DFT results

1. alpha-AuTi: r2SCAN meta-GGA crystal density 12.08 g cm⁻³, energy above the lowest-energy combination of other phases 6 meV atom⁻¹, cohesive energy 4.52 eV per atom, density of states at the Fermi level 0.51 per eV per atom
2. MoBiO4 (P2/c): r2SCAN meta-GGA maximum on-site magnetic moment 0.43 μ_B, magnetisation μ_0M 0.00 T, energy change from FM to the most stable non-FM ordering -2 meV per magnetic atom
3. SrSi (Pnma): r2SCAN meta-GGA mean formation energy of a set of vacancies 1.43 eV
4. GaPrBa2S5(011) surface (Fmmm): r2SCAN meta-GGA (remark: 4f levels left out) ionisation energy 5.3 eV
5. gamma-MoTe2, no spin: r2SCAN meta-GGA cell volume per atom 28 Å³ per atom; vs measured: MoTe2 (P63/mmc): volume 24.96 Å³/atom (diffraction)
6. NiYSb (F-43m): r2SCAN meta-GGA net spin moment 0.0 Bohr magnetons per atom
7. Ir5Mg2SiB2 (P4/mbm): r2SCAN meta-GGA net spin moment 0.0 Bohr magnetons per atom
8. Sn2RuLa(021) surface (Cmcm): r2SCAN meta-GGA work function Φ 3.5 eV